{"compound": "Cu1 K2 Nb1 Se4", "space_group": "Fddd", "method": "an optimally tuned hybrid (PBE-based, with a spin-orbit correction)", "min. direct gap minus E_g (optimally tuned hybrid DFT) [eV]": 0.19}
{"compound": "Ac1 Ge1 Mn1", "space_group": "P4/nmm", "method": "r²SCAN", "volume per atom [Å³/atom]": 25.2}
{"compound": "CsSb (cesium monoantimonide)", "space_group": "P21/c", "method": "r²SCAN+rVV10", "magnetic moment [μB per atom]": 0.00}
{"compound": "Mn2 N4 Ta1", "space_group": "Fd-3m", "method": "r²SCAN", "crystal density [g/cc]": 7.73, "cohesive energy E_c [eV atom⁻¹]": 5.48, "Fermi-level density of states [per eV per atom]": 0.254}
{"compound": "CuCd2InSe4", "space_group": "I-42m", "method": "HSE", "calculated direct gap E_g^dir [eV]": 1.04, "experimental value": "CuCd2InSe4 (alloy, F-43m): band gap 1.05 eV"}
{"compound": "SnO (stannous oxide)", "space_group": "Pca21", "method": "DD-r²SCANH with spin-orbit coupling", "calculated energy gap [eV]": 2.67, "experimental value": "SnO (P4/nmm): band gap 0.7 eV"}
{"compound": "monoclinic V6C5", "space_group": "C2/m", "method": "GGA-PBE", "formation energy per atom [eV atom⁻¹]": -0.57}
{"compound": "Ni1 O3 Tc1", "space_group": "R-3", "method": "r²SCAN", "formation energy per atom [eV atom⁻¹]": -1.45}
{"compound": "LiFe2F6", "space_group": "P42nm", "method": "r²SCAN linear response, mean field", "mean-field Néel temperature T_N from linear-response theory [K]": 296}
{"compound": "Cr1 Na2 O6 Re1", "space_group": "C2/m", "method": "r²SCAN+U", "magnetic moment [μB per atom]": 0.00}
{"compound": "ordered Hf0.5Ti0.5B2", "space_group": "Immm", "method": "r²SCAN", "calculated energy gap [eV]": 0.00}
{"compound": "ordered In0.5Al1.5O3", "space_group": "Cm", "method": "r²SCAN", "formation energy per atom [eV atom⁻¹]": -2.87}
{"compound": "Rb2Ag4S3", "space_group": "C2/m", "method": "r²SCAN", "energy required to release solid S [eV atom⁻¹]": 0.65, "first-stage gravimetric sulfur release capacity [%]": 4.6}
{"compound": "NaRhP", "space_group": "P4/nmm", "system": "no spin", "method": "r²SCAN", "crystal density [g/cc]": 4.96, "cohesive energy E_c [eV atom⁻¹]": 3.99, "Fermi-level density of states [per eV per atom]": 0.66}
{"compound": "Cr5O8", "space_group": "P-1", "method": "r²SCAN", "saturation magnetization [T]": 0.00, "energetic preference for ferromagnetism over the lowest-lying alternative ordering [meV per magnetic atom]": -23.8}
{"compound": "Ba1 In1 Sn1", "space_group": "Pnma", "method": "r²SCAN", "crystal density [g/cc]": 5.85, "cohesive energy E_c [eV atom⁻¹]": 3.20, "Fermi-level density of states [per eV per atom]": 0.38}
{"compound": "Au1 Rb1 Se1", "space_group": "Cmcm", "method": "r²SCAN+rVV10", "volume per atom [Å³/atom]": 31.3, "experimental value": "volume 31.76 Å³/atom (diffraction)"}
{"compound": "BaAuSi", "space_group": "P63/mmc", "method": "r²SCAN", "shear modulus G [GPa]": 26, "Young's modulus E [GPa]": 68}
{"compound": "MnFeRe2O8", "space_group": "P-1", "method": "HSE", "Heyd–Scuseria–Ernzerhof (HSE06) energy gap E_g [eV]": 1.13}
{"compound": "La1 Li1 O6 Tc2", "space_group": "Pmc21", "method": "r²SCAN", "crystal density [g/cc]": 6.17, "cohesive energy E_c [eV atom⁻¹]": 5.81}
{"compound": "Ba5 Pd1 Sn4", "space_group": "P-1", "method": "r²SCAN", "calculated energy gap [eV]": 0.00}
{"compound": "melilite-type Ba2FeGe2O7", "method": "r²SCAN+U", "largest atomic magnetic moment [μ_B]": 3.36, "saturation magnetization [T]": 0.00, "energetic preference for ferromagnetism over the lowest-lying alternative ordering [meV per magnetic atom]": -2}
{"compound": "I2 O1 Ta1", "space_group": "C2/m", "method": "r²SCAN+rVV10", "crystal density [g/cc]": 6.97, "decomposition energy ΔE_d (compound minus competing phases) [meV atom⁻¹]": -15, "cohesive energy E_c [eV atom⁻¹]": 5.00}
{"compound": "Cu4 S4 Ti1", "space_group": "I-42m", "method": "r²SCAN+rVV10", "crystal density [g/cc]": 4.68, "decomposition energy ΔE_d (compound minus competing phases) [meV atom⁻¹]": -39, "cohesive energy E_c [eV atom⁻¹]": 4.47}